Simulation summary

full-Heusler HfCo2Ga by DFT-PBEsol => lattice constant a 5.939 Å, density 11.61 g/cm³, mean distance to the nearest neighbour 2.572 Å [experiment: a = 6.032 Å (L2_1)]
Sc4PdNi3 (R-3m) by DFT-r2SCAN => lattice constant a 4.513 Å, lattice constant c 22.11 Å, density 5.906 g/cm³, mean distance to the nearest neighbour 2.710 Å
Ag2CuIn2 (I4/mmm) by DFT-r2SCAN => lattice constant a 3.219 Å, lattice constant c 18.34 Å, density 8.894 g/cm³, mean distance to the nearest neighbour 2.808 Å
Pt7Ni4 (P-1), ε_biax = +2% in the (010) plane by DFT-PBEsol => lattice constant a 4.694 Å, lattice constant b 4.584 Å, lattice constant c 7.211 Å, density 17.50 g/cm³, mean distance to the nearest neighbour 2.644 Å, shortest distance from Pt to its first shell of neighbours 2.630 Å
MnSe (P-3m1), ε_biax = +1% in the (0001) plane by r2SCAN+rVV10 => lattice constant a 4.258 Å, lattice constant c 6.267 Å, density 4.521 g/cm³, mean distance to the nearest neighbour 2.543 Å, shortest distance from Mn to its first shell of neighbours 2.543 Å, longest distance from Mn to its first shell of neighbours 3.086 Å [experiment: MnSe (P-3m1): a = 4.3 Å (film, 1 layer, low-temperature STM); unstrained MnSe (cubic, Fm-3m): density 5.45 g/cm³ (298 K)]
Ni5Ag3In4 (P3m1), uniaxial strain ε = +3% along [11-20] by DFT-r2SCAN => lattice constant a 4.355 Å, lattice constant c 11.07 Å, density 9.605 g/cm³, mean distance to the nearest neighbour 2.633 Å, shortest distance from Ag to its first shell of neighbours 2.624 Å, longest distance from Ag to its first shell of neighbours 3.343 Å
W2VSnS8 (Imm2), ε_biax = -0.75% in the (010) plane by r2SCAN+D3(BJ) => lattice constant a 3.242 Å, lattice constant b 24.55 Å, lattice constant c 5.655 Å, density 5.858 g/cm³, mean distance to the nearest neighbour 2.412 Å, shortest distance from S to its first shell of neighbours 2.373 Å
Ti2MoGe2Si4 (C222), ε_biax = +1.5% in the (100) plane by DFT-r2SCAN => lattice constant a 4.731 Å, lattice constant b 8.396 Å, lattice constant c 6.646 Å, density 5.652 g/cm³, mean distance to the nearest neighbour 2.579 Å, shortest distance from Ge to its first shell of neighbours 2.616 Å